Calculated properties

Pt2CuAl5 (Pm) | r²SCAN | volume 14.6 Å³ per atom
Sr2InTaO6 (C2/m) | LAK | computed band gap 4.93 eV; vs experiment: Sr2InTaO6 (P21/c): band gap = 3.84 eV (powder, diffuse reflectance)
rhombohedral KNbO3 (R3m), +1% uniaxial strain along [11-20] | GW (G₀W₀@PBE) | computed band gap 3.67 eV
Mo2SSe3 (P-3m1), ordering with P-3m1 symmetry, 20% of pairs unlike | GFN1-xTB (tight binding) (remark: doubtful: it relaxed to a cell whose proportions differ from the given one's by over 8%) | volume 19.6 Å³ per atom
half-Heusler zirconium nickel tin (F-43m) | LDA | lowest optical phonon at the zone centre (negative if imaginary) 204.2 cm⁻¹
TaTi4C5 (R-3m) | PBEsol | volume 10.1 Å³ per atom
RuCo2NiSi8 (Pmmm), (001) plane strained biaxially by +1.5% | r²SCAN | longest distance from Ru to its first shell of neighbours 2.451 Å | strain normal to the (001) plane -1.690 %
Hf3Ru3BiAs2 (P3), (0001) plane strained biaxially by +3% | MACE-MPA-0 (machine-learned potential) | volume 17.9 Å³ per atom
ZrVTi2Si4 (Pmm2) | SevenNet-l3i5 (machine-learned potential) (remark: doubtful: it relaxed to a cell whose proportions differ from the given one's by over 8%; without LO-TO splitting) | highest zone-center phonon 405 cm⁻¹
Cs2AuInI6 (Pmn21) | r²SCAN+rVV10 | computed smallest direct gap 0.521 eV
parkerite-type Pd3Bi2Se2, ε_biax = +2% in the (100) plane, all other strains zero | PBE | mean distance to the nearest neighbour 2.609 Å | shortest distance from Se to its first shell of neighbours 2.488 Å | longest distance from Se to its first shell of neighbours 2.489 Å
AlGa5N6 (Cm) | GFN1-xTB (tight binding) | lowest optical phonon at the zone centre (negative if imaginary) 96.80 cm⁻¹